- GeNNa in Pnma: optB86b-vdW E_form -0.21 eV/atom
- Sc3TiC2 in R-3m: r²SCAN average volume per atom 16.5 Å3/atom
- B4N4NiPd3Sr4 in Pccm: r²SCAN shear modulus μ 59 GPa, Young's modulus 151 GPa
- AgAlS6Te2Zn6 in Fmm2: HSE06 computed min. direct gap 2.50 eV, computed band gap with SOC 2.44 eV
- Ag36Li12Po5Te2 in P-3, neutral lithium vacancy, Li-rich: r²SCAN E_f 1.43 eV
- Al5As3S3 in Pc: r²SCAN+rVV10 total magnetic moment per atom 0.00 μB per atom
- GaGeTc in Cmcm: PBEsol total magnetic moment per atom 0.00 μB per atom
- wolframite-type MgMoO4 in P2/c: r²SCAN+rVV10 average volume per atom 10.8 Å3/atom; vs observed: MgMoO4 (C2/m): volume = 13.23 Å³/atom (293 K, diffraction)
- LaFe2Ge2 in I4/mmm, compare: mixture: LDA computed Eg (LDA) 0.00 eV; vs observed: band gap = 0 eV (a metal, no gap)
- Bi33GaIn34O in P1, (001) surface: r²SCAN E_surf 0.15 J m-2
- B2HfN2O9Sn3Ti2 in P312: r²SCAN shear modulus μ 23 GPa
- Cs4Nb20S41 in R3m: r²SCAN+rVV10 E_form -1.30 eV/atom
- P2SSeSi2Ta in Pnma, (001) surface: r²SCAN E_surf 0.95 J m-2
- Mg32TeSe25S6 in R3m: r²SCAN computed band gap 2.38 eV
- F8TaTl in P-1: r²SCAN+rVV10 density ρ 6.34 g/cm³, E_coh 4.68 eV/atom
- K2Li4O3 in I4/mmm: optB86b-vdW total magnetic moment per atom 0.00 μB per atom